Computed values

At the MACE-MPA-0 (machine-learned potential) level, Sr$_{2}$AgAuO$_{4}$ (C2/m) (remark: without LO-TO splitting) shows a highest zone-center phonon of 505 cm-1.
At the MS-PBEl level, Al$_{4}$NAs$_{2}$Bi (I-4) shows a density of states within about 0.2 eV of the Fermi level of 0.084 states/eV per atom.
At the GW (G0W0@PBEsol) level, Sn2Pb3GeTe6 (P1) shows a theoretical band gap of 0.50 eV.
At the PBEsol level, Ga$_{2}$SbTe$_{4}$ (I4/m) shows a theoretical band gap of 0.00 eV.
At the rev-vdW-DF2 level, PdNiAgSn (I-4m2) shows a formation energy of -0.19 eV/atom.
According to PBEsol, Cs$_{2}$PoI$_{6}$ (I4/m) has an elastic constant C33 of 12.32 GPa, an elastic constant C44 of 4.91 GPa, a Poisson's ratio (Hill average) of 0.350, a longitudinal speed of sound in a polycrystal of 1.775 km/s, a transverse speed of sound in a polycrystal of 0.852 km/s and an elastic Debye temperature of 80.37 K.
At the rSCAN level, BaAg$_{2}$As$_{2}$ (P4/mmm) shows a density of states within about 0.2 eV of the Fermi level of 0.351 states/eV per atom.
According to MS2, CsInS2 (I-4m2) (remark: doubtful: it includes the strain energy of another functional's geometry) has a formation energy of -1.04 eV/atom.
According to r2SCAN, HfYB4 (Pmmm) has a formation energy of -0.83 eV/atom.
At the LDA level, SnSe$_{3}$ (P4/mmm) shows a volume of 23.2 Å³/atom.
At the PET-OMat-S (machine-learned potential) level, TiMo$_{2}$ (Cmme) shows a formation energy of -0.02 eV/atom.
According to PET-OMat-S+D3(BJ) (machine-learned potential), HfZr$_{2}$S$_{4}$Se$_{2}$ (P-3m1) has an elastic constant C44 of 14.64 GPa and a Poisson's ratio (Hill average) of 0.223.
According to r2SCAN, Ti$_{3}$Co (Immm) (under +4.5% shear between [100] and [001]) has a mean distance to the nearest neighbour of 2.507 Å, a shortest distance from Ti to its first shell of neighbours of 2.453 Å and a longest distance from Ti to its first shell of neighbours of 3.249 Å.
According to LDA, L12 Mn$_{3}$Ge (Pm-3m) (+1.2% [001] uniaxial strain) has a density of states within about 0.2 eV of the Fermi level of 1.443 states/eV per atom, a mean Fermi velocity of 1.357 10⁵ m/s, a spin polarisation near the Fermi level of -33.99 % and a largest spin moment on one atom of 2.294 μB. When unstrained Mn3Ge (Pm-3m) is measured, the ordered moment is 0.87 μB (powder, for Mn, saturation magnetisation per Mn).
At the SevenNet-0 (machine-learned potential) level, L12 PtCu$_{3}$ shows a volume of 12.9 Å³/atom.
According to LDA, LiGeNO (R3m) has a formation energy of -1.37 eV/atom.
At the r2SCAN level, ZrGe (Fm-3m) shows an electron-phonon coupling constant λ of 0.178 and an electrons' mean free path at 300 K of 14.79 nm.
At the PBEsol+SOC level, Ni$_{2}$CuAgC$_{8}$N$_{8}$ (Amm2) (remark: doubtful: it includes the strain energy of another functional's geometry) shows an energy of mixing from NiCuC4N4 and NiAgC4N4 in the Cmcm structure of 21.32 meV/atom.
According to PET-OMAD-S (machine-learned potential), β-Ag$_{2}$Se has a shear modulus (Hill average) of 16.15 GPa, a Young's modulus (Hill average) of 45.20 GPa, a Poisson's ratio (Hill average) of 0.399, a longitudinal speed of sound in a polycrystal of 3.343 km/s, a transverse speed of sound in a polycrystal of 1.370 km/s and an elastic Debye temperature of 173.2 K. When Ag2Se (P212121) is measured, the Debye temperature is 141 K (298 K).
At the PBEsol level, SnSiSe$_{4}$ (I-4) shows a bulk modulus of 17 GPa.
At the PET-OMAD-S (machine-learned potential) level, InSc2Al2N5 (Imm2) shows a bulk modulus of 159 GPa.
According to PBEsol+SOC, Hf$_{5}$GeN$_{8}$ (R-3m) (remark: doubtful: it includes the strain energy of another functional's geometry) has an energy of mixing from Ge3N4 and Hf3N4 in the Fd-3m structure of 97.41 meV/atom.
According to PBEsol, SrCaZr$_{2}$O$_{6}$ (Imm2) (remark: doubtful) has a hole mass (harmonic mean over directions) of 0.866 m_e.
According to r2SCAN, SrCa$_{3}$Cd$_{2}$O$_{6}$ (C2) has an electron effective mass of 0.34 m_e.
At the PBEsol level, B20 RuGe ((111) in-plane biaxial strain of +0.75%) shows a lowest optical phonon at the zone centre (negative if imaginary) of 117.3 cm⁻¹, a mean lattice thermal conductivity at 300 K of 7.670 W/(m K), a lattice thermal conductivity across the c axis at 300 K of 7.550 W/(m K), a lattice thermal conductivity along the c axis at 300 K of 7.911 W/(m K) and a mean lattice thermal conductivity at 300 K with a single isotope of each element of 7.927 W/(m K).
According to HSE06+BSE, MgCd$_{2}$BeS$_{4}$ (Pm) has a refractive index at 589 nm with excitons of 2.542.
At the LDA level, Na$_{2}$YSbS$_{4}$ (P2/m) shows a hole mass (harmonic mean over directions) of 0.407 m_e.
At the r2SCAN+D3(BJ) level, K$_{2}$NaLiSSe (Pmm2) (under biaxial strain of +1% in the (100) plane, other dimensions fixed) shows a lowest optical phonon at the zone centre (negative if imaginary) of 78.32 cm⁻¹, a mean electronic relative permittivity of 3.463 and a long-wavelength refractive index (mean over directions) of 1.861.
According to LDA, Ta$_{2}$PdSb$_{3}$ (P-4m2) has a volume of 19.6 Å³/atom.
According to mBJ, RbMg4P2As (P4/mmm) has an electron effective mass of 0.44 m_e.
At the HSE06 level, Ag$_{2}$AuIn (P4/mmm) shows a volume of 18.5 Å³/atom.
According to PBEsol, Sr$_{2}$CaPbTe$_{4}$ (P2/m) (+1% [001] uniaxial strain) has an energy relative to the unstrained cell of 0.482 meV/atom and a uniaxial stress, positive in tension of 0.453 GPa.